Computed values

crystal & space group & method & volume [Å³ per atom] & measured \\
\hline
alpha′-FeCo & - & GGA-PBEsol & 11.1 & volume 11.66 Å³/atom (diffraction) \\
pyrochlore Zr2La2O7 & - & r²SCAN+rVV10 & 14.3 & volume 14.26 Å³/atom (diffraction) \\
hcp Ru & P6_3/mmc & GGA-PBE & 13.8 & volume 13.57 Å³/atom (diffraction) \\
rhombohedral PbSnSi6 & R3m & GGA-PBE & 24.3 & - \\
monoclinic ZnCdBe2Te2Se2 & Cm & revPBE+D3 & 23.4 & - \\
hcp Y & P6_3/mmc & GGA-PBEsol & 31.4 & volume 33.79 Å³/atom (diffraction) \\
monoclinic Sn3Ge3SeS2Te3 & Cm & GGA-PBEsol & 25.5 & - \\
orthorhombic AlLuB4 & Cmmm & r²SCAN & 9.8 & volume 9.88 Å³/atom (298 K, diffraction) \\
monoclinic NbTaYLaO8 & C2 & GGA-PBEsol & 12.8 & - \\
orthorhombic Mg3PAs & Cmme & GGA-PBE & 23.3 & - \\
triclinic CrW2N3 & P1 & PET-OMat-S (machine-learned potential) & 9.7 & - \\
trigonal NbVTaN3 & P3 & TPSS & 11.0 & - \\
cubic AlInCs2Cl6 & Fm-3m & GGA-PBE & 32.0 & - \\
trigonal LuYO3 & P3m1 & MACE-MPA-0 (machine-learned potential) & 13.3 & - \\
V2Fe2BiAs & P-4m2 & AM05 & 15.0 & - \\
rhombohedral AlGaO3 & R32 & r²SCAN & 9.1 & - \\
MnP-type ZrTe & Pnma & MACE-MPA-0 (machine-learned potential) & 24.5 & volume 24.20 Å³/atom (293 K, diffraction) \\
hexagonal BiTeI & P6_3mc & r²SCAN+D3(BJ) & 38.6 & - \\
V3Al3BiSb2 & C2 & GGA-PBE & 17.7 & - \\
HfTiO4 & I41/amd & GGA-PBEsol & 12.0 & - \\
monoclinic Mo8V2Ge3Si3 & C2 & PET-OMat-S (machine-learned potential) & 14.5 & - \\
face-centered cubic Pb & - & PET-MAD-S 1.6 (machine-learned potential) & 31.3 & volume 30.32 Å³/atom (diffraction) \\
monoclinic NbScLiNa3N4 & Pm & GGA-PBEsol & 15.4 & - \\
monoclinic Nb2LiNaN4 & P2/m & SCAN & 11.2 & - \\